Calculated properties

CrFe5Ni6 (C2/m) by GGA-PBEsol (remark: doubtful) -> bulk modulus 209 GPa
tetragonal HfMgSc (P4/nmm), (100) slab, 11.1-Å-thick slab by HSE06 -> calculated band gap 0.00 eV
tetragonal CrFrK2O4 (I-42m), neutral vacancy on the Cr sublattice, pure-element reservoirs, 32-atom supercell by HSE06 (remark: doubtful: it includes the strain energy of another functional's geometry) -> defect formation energy 12.61 eV
ScCrAs2 (R-3m), (11-20) surface, 7.5 Å film by SevenNet-l3i5 (machine-learned potential) -> surface energy 0.91 J/m2
tetragonal Nb2Ru3Ti (P4/mmm), Zr-on-Ti substitution, 1 out of 4 by OFR2 -> density of states within about 0.4 eV of the Fermi level 0.968 states/eV per atom
Y8Al (I4/mmm), (101) surface, 8.7 Å film by GGA-PBEsol -> work function 3.02 eV
monoclinic Mo3Se8Ta (Pm), Bi-on-Mo substitution (site 3 of 3), 1 out of 6 by rVV10 -> density of states within about 0.4 eV of the Fermi level 0.423 states/eV per atom
trigonal CHf2N4 (P-3m1) by WC -> mean electron mass 1.03 m_e
H2Ra2Te, slab cut parallel to the (101) plane, slab thickness of about 8 Å, indexed in the ordered cell, H atoms nearest the surface replaced with F by r²SCAN -> electron affinity 0.56 eV
tetragonal SiTe4Tl2Zn (I-42m), (100) slab, 4.2-Å-thick slab by HSE06 -> ionization energy 5.62 eV
orthorhombic GaRhZr (Amm2) by r²SCAN -> density of states within about 0.4 eV of the Fermi level 0.653 states/eV per atom
tetragonal SrTe3 (P-421m) by GGA-PBEsol -> calculated widest gap near the Fermi level 0.572 eV, calculated gap between filled and empty levels 0.572 eV
Zr3Mn2Zn (P4/mmm), (101) surface, 6.0 Å film by GGA-PBEsol -> density of states within about 0.2 eV of the Fermi level 1.085 states/eV per atom, spin polarisation near the Fermi level 3.21 %, largest spin moment on one atom 3.407 μB
hexagonal germanium diiodide (GeI2) (P63mc) by HSE06 -> calculated band gap 2.59 eV; vs observed: GeI2 (P-3m1): band gap 2.59 eV (optical measurement)
rhombohedral AtCuO2Sr2 (R-3m), neutral Cu on the At site, pure-element reservoirs, 42-atom supercell by r2SCAN+rVV10 -> defect formation energy 4.42 eV
α-nickel(II) sulfide (P63/mmc), P-on-S substitution, 5.56% P doping, -1.5% biaxial strain in the (0001) plane by GGA-PBEsol -> density of states within about 0.4 eV of the Fermi level 0.671 states/eV per atom
trigonal C5NbSi3W (P3m1) by BEEF-vdW -> density of states within about 0.4 eV of the Fermi level 0.306 states/eV per atom
CaMnF6 (Fm-3m), (001) surface, 8.1 Å film by GGA-PBEsol -> calculated band gap 2.18 eV
rhombohedral GeSi11 (R3), neutral H interstitial defect, 48 atoms/cell by r²SCAN -> largest shift of a host atom 0.444 Å
rhombohedral CN2Nb3 (R32), neutral N on the C site, pure-element reservoirs, 48-atom supercell by r2SCAN+rVV10 -> defect formation energy -1.54 eV
monoclinic Al3Pt2Sr2 (C2/m), (100) slab, 9.7-Å-thick slab by HSE06 -> work function 3.01 eV
Bi2TiO5 (Cmc21), S substituting for O (1-fold site), 1 in 20 by GGA-PBEsol -> substitution energy 2.63 eV
orthorhombic As2CaCu2 (Cmme), Co-on-Cu substitution (5-fold site), 1 out of 12 by r²SCAN -> density of states within about 0.4 eV of the Fermi level 0.318 states/eV per atom
SrLaRh2N2 (P-4m2), neutral N interstitial, 24-atom cell, from the pure elements by HSE06 (remark: doubtful: it includes the strain energy of another functional's geometry) -> defect formation energy 1.76 eV
tetragonal BaCa4Zn (P4/mmm), (110) slab, 10.8-Å-thick slab by LDA (remark: doubtful: it includes the strain energy of another functional's geometry) -> surface energy 0.53 J/m2
InGaPSb (Cm), (010) surface, 6.3 Å film by HSE06 -> calculated band gap 0.84 eV
Mg2Zn3S3Te2 (R3m), (11-20) surface, 6.1 Å film by GGA-PBEsol -> surface energy 0.42 J/m2
monoclinic AgBiSe3Sr (P21/m), (010) slab, 4.2-Å-thick slab by HLE17 -> electron affinity 4.13 eV
In2Ga4N5As (P3), neutral N vacancy (next to 4 Ga), 36-atom cell by GGA-PBEsol (remark: doubtful) -> net spin moment of the cell 0.346 μB, largest spin moment on one atom 0.012 μB
tetragonal Co2DySi2 (I4/mmm) by r²SCAN -> density of states within about 0.4 eV of the Fermi level 0.684 states/eV per atom, spin polarisation near the Fermi level -23.26 %, largest spin moment on one atom 4.878 μB
cubic CaCuLaPd (F-43m), neutral vacancy on the Ca sublattice, 32 atoms/cell by GGA-PBEsol -> density of states within about 0.4 eV of the Fermi level 0.650 states/eV per atom
rhombohedral As3La8NP3 (R-3m), neutral vacancy on the La sublattice (6-fold site), pure-element reservoirs, 30-atom supercell by GGA-PBEsol -> defect formation energy 5.84 eV